Simulation summary

Crystal  Symmetry  System  Theory  Result  measured
AlCOSc  R-3m, #166  -  HSE06  lattice constant a 3.265 Å; lattice constant c 30.03 Å; density 3.592 g/cm³; mean distance to the nearest neighbour 1.988 Å  a = 3.26, c = 30.116 Å (293 K, X-ray diffraction)
HfZrSnS6  R3  at 0.5 GPa  r2SCAN+D3(BJ)  lattice constant a 6.329 Å; lattice constant c 17.55 Å; density 4.753 g/cm³; mean distance to the nearest neighbour 2.551 Å; shortest distance from Sn to its first shell of neighbours 2.565 Å; longest distance from Sn to its first shell of neighbours 2.565 Å  -
Ag2Cs3I  P4/mmm, #123  -  r²SCAN  lattice constant a 4.518 Å; lattice constant c 13.51 Å; density 4.465 g/cm³; mean distance to the nearest neighbour 3.891 Å; mean distance from Ag to its 14 nearest neighbours 4.149 Å  -
InN3Sc2  P-3m1, #164  -  r²SCAN  lattice constant a 3.240 Å; lattice constant c 7.838 Å; density 5.752 g/cm³; mean distance to the nearest neighbour 2.266 Å; shortest distance from Sc to its first shell of neighbours 2.250 Å; longest distance from Sc to its first shell of neighbours 2.277 Å  -
AsMnOSc  P4/nmm, #129  biaxially strained by +0.5% in the (001) plane  r²SCAN  lattice constant a 3.828 Å; lattice constant c 8.460 Å; density 5.112 g/cm³; mean distance to the nearest neighbour 2.306 Å; shortest distance from As to its first shell of neighbours 2.490 Å; longest distance from As to its first shell of neighbours 2.490 Å  -
Al5MoPtTi  Pmm2, #25  -  r²SCAN  lattice constant a 3.668 Å; lattice constant b 3.854 Å; lattice constant c 8.550 Å; density 6.510 g/cm³; mean distance to the nearest neighbour 2.665 Å  -
O12Tl6W  R-3, #148  -  r²SCAN  lattice constant a 9.770 Å; lattice constant c 9.399 Å; density 10.27 g/cm³; mean distance to the nearest neighbour 2.052 Å  -
At4Ca4Cl3F  I-42m, #121  -  HSE06+D3  lattice constant a 6.239 Å; lattice constant c 19.05 Å; density 5.043 g/cm³; mean distance to the nearest neighbour 2.870 Å  -
Br5Cs2MoO  I4mm, #107  biaxially strained by -1.5% in the (001) plane  HSE06  lattice constant a 7.621 Å; lattice constant c 11.04 Å; density 4.025 g/cm³; mean distance to the nearest neighbour 2.658 Å; shortest distance from Cs to its first shell of neighbours 3.817 Å; longest distance from Cs to its first shell of neighbours 3.911 Å  -
CaLi2Rb2Se4Zn  C222, #21  -  r²SCAN  lattice constant a 6.218 Å; lattice constant b 14.27 Å; lattice constant c 6.248 Å; density 3.632 g/cm³; mean distance to the nearest neighbour 2.774 Å; shortest distance from Se to its first shell of neighbours 2.497 Å  -
AlAsGa2P2  Cm, #8  +0.8% [100] uniaxial strain  r²SCAN  lattice constant a 20.48 Å; lattice constant b 3.904 Å; lattice constant c 6.776 Å; density 3.953 g/cm³; mean distance to the nearest neighbour 2.382 Å; shortest distance from Al to its first shell of neighbours 2.363 Å  -
AlCdGaSe3Te  P1, #1  biaxially strained by +1.5% in the (100) plane  r²SCAN  lattice constant a 5.824 Å; lattice constant b 6.070 Å; lattice constant c 6.952 Å; density 4.796 g/cm³; mean distance to the nearest neighbour 2.484 Å; shortest distance from Ga to its first shell of neighbours 2.437 Å  -
BiO3Y  R-3, #148  under 2 GPa pressure  r²SCAN  lattice constant a 6.003 Å; lattice constant c 14.50 Å; density 7.615 g/cm³; mean distance to the nearest neighbour 2.231 Å; mean distance from the Y site to its 6 nearest neighbours 2.284 Å  -
AlMoNi6  P4/mmm, #123  -  r²SCAN  lattice constant a 3.560 Å; lattice constant c 7.113 Å; density 8.753 g/cm³; mean distance to the nearest neighbour 2.515 Å  -
Cu2Ga2YZr  P-6m2, #187  -  r²SCAN  lattice constant a 4.228 Å; lattice constant c 6.942 Å; density 6.903 g/cm³; mean distance to the nearest neighbour 2.612 Å  -
CrHf2N3  Immm, #71  biaxially strained by +0.75% in the (001) plane  r²SCAN  lattice constant a 3.148 Å; lattice constant b 4.514 Å; lattice constant c 9.313 Å; density 11.32 g/cm³; mean distance to the nearest neighbour 2.177 Å; shortest distance from Cr to its first shell of neighbours 2.178 Å  -
As2EuMg2  P-3m1, #164  biaxially strained by -1.5% in the (0001) plane  PBEsol  lattice constant a 4.296 Å; lattice constant c 7.169 Å; density 5.077 g/cm³; mean distance to the nearest neighbour 2.708 Å; shortest distance from As to its first shell of neighbours 2.619 Å; longest distance from As to its first shell of neighbours 2.736 Å  unstrained As2EuMg2 (P-3m1): a = 4.393, c = 7.321 Å (X-ray diffraction)
CuIn  P63/mmc, #194  -3% [1-100] uniaxial strain  r²SCAN  lattice constant a 4.107 Å; density 8.006 g/cm³; mean distance to the nearest neighbour 2.583 Å; longest distance from Cu to its first shell of neighbours 2.705 Å; mean transverse strain 1.272 %  -
ZrNbGa  I4/mmm  -  r²SCAN  lattice constant a 3.859 Å; lattice constant c 15.23 Å; density 7.436 g/cm³; mean distance to the nearest neighbour 2.782 Å; mean distance from Ga to its 9 nearest neighbours 2.815 Å  -
ordered In0.2Al0.8N  R3m, #160  -  r²SCAN  lattice constant a 3.170 Å; lattice constant c 39.28 Å; density 4.268 g/cm³; mean distance to the nearest neighbour 1.903 Å  -
monoclinic Ga2S3  Cc, #9  -  r²SCAN  lattice constant a 11.25 Å; lattice constant b 6.457 Å; lattice constant c 7.059 Å; density 3.562 g/cm³; β of the conventional cell 121.1 °; longest distance from Ga to its first shell of neighbours 2.334 Å  a = 11.121, b = 6.409, c = 7.012 Å (powder, synchrotron X-ray diffraction, on the paper's own axes), density 3.77 g/cm³ (monoclinic, wurtzite superstructure)
TiRuC  Pmn21  -  r²SCAN  lattice constant a 3.022 Å; lattice constant b 4.975 Å; lattice constant c 4.739 Å; density 7.503 g/cm³; mean distance to the nearest neighbour 2.051 Å  -
AgN2P  I-42d, #122  under 16 GPa pressure  r²SCAN  lattice constant a 4.759 Å; lattice constant c 7.272 Å; density 6.729 g/cm³; mean distance to the nearest neighbour 1.792 Å; shortest distance from N to its first shell of neighbours 1.617 Å; longest distance from N to its first shell of neighbours 1.617 Å  -
CsBi2F7  Cmmm  +0.75% uniaxial strain along [001]  HSE06  lattice constant a 7.302 Å; lattice constant b 11.95 Å; lattice constant c 4.588 Å; density 5.674 g/cm³; mean distance to the nearest neighbour 2.406 Å; shortest distance from F to its first shell of neighbours 2.298 Å  -